{"compound": "AuCl3", "space_group": "P21/c", "method": "BLYP", "remark": "it relaxed far from the starting structure", "average volume per atom [Å^3/atom]": 100.7, "experimental value": "volume 26.81 Å³/atom (diffraction)"}
{"compound": "Heusler Ru2MnSi", "space_group": "Fm-3m", "method": "r²SCAN+D4", "average volume per atom [Å^3/atom]": 12.6}
{"compound": "CaZnOS (calcium zinc oxysulfide)", "space_group": "P63mc", "method": "r²SCAN+D3", "average volume per atom [Å^3/atom]": 17.0}
{"compound": "Cd2SnO4", "space_group": "Pbam", "method": "PBE0", "average volume per atom [Å^3/atom]": 12.7, "experimental value": "volume 12.51 Å³/atom (diffraction)"}
{"compound": "FeGe3K2Se8", "space_group": "P21", "method": "GGA-PBE", "average volume per atom [Å^3/atom]": 30.9, "experimental value": "volume 28.22 Å³/atom (153 K, diffraction)"}
{"compound": "BiPS4 (bismuth tetrathiophosphate)", "space_group": "Ibca", "method": "PBE+D3", "average volume per atom [Å^3/atom]": 23.1, "experimental value": "volume 24.13 Å³/atom (diffraction)"}
{"compound": "Ba2GaSe4", "space_group": "P21/c", "method": "revPBE", "average volume per atom [Å^3/atom]": 33.0}
{"compound": "Mn2Nb Laves phase", "method": "rVV10", "average volume per atom [Å^3/atom]": 13.4}
{"compound": "NbI5 (niobium(V) iodide)", "space_group": "P-1", "method": "revPBE", "remark": "it relaxed far from the starting structure", "average volume per atom [Å^3/atom]": 84.1, "experimental value": "volume 37.95 Å³/atom (diffraction)"}
{"compound": "Th3N4 (trithorium tetranitride)", "space_group": "R-3m", "method": "GGA-PBEsol", "average volume per atom [Å^3/atom]": 16.5, "experimental value": "volume 16.94 Å³/atom (diffraction)"}
{"compound": "AuCu3-type Pt3Y", "method": "B3LYP", "average volume per atom [Å^3/atom]": 18.0, "experimental value": "volume 16.93 Å³/atom (diffraction)"}
{"compound": "Fe3Al2Si3O12", "space_group": "Ia-3d", "method": "vdW-DF2", "average volume per atom [Å^3/atom]": 10.3, "experimental value": "volume 9.51 Å³/atom (diffraction)"}
{"compound": "barium hexaferrite (BaFe12O19)", "method": "PBE+U", "average volume per atom [Å^3/atom]": 11.3, "experimental value": "volume 10.55 Å³/atom (diffraction)"}
{"compound": "TaCl3 (tantalum(III) chloride)", "space_group": "C2/m", "method": "PET-OMATPES (a learned potential that was trained on r²SCAN), at its own relaxed structure and not DFT's", "average volume per atom [Å^3/atom]": 24.3, "experimental value": "TaCl3 (Fd-3m): volume 41.17 Å³/atom (diffraction)"}
{"compound": "fersmite (calcium metaniobate)", "method": "r²SCAN+D4", "average volume per atom [Å^3/atom]": 12.5, "experimental value": "volume 12.41 Å³/atom (diffraction)"}
{"compound": "layered lithium cobaltate", "method": "PBEsol, at 300 K with vibrations, on the crystal relaxed again in that", "average volume per atom [Å^3/atom]": 8.0, "experimental value": "volume 8.04 Å³/atom (298 K, diffraction)"}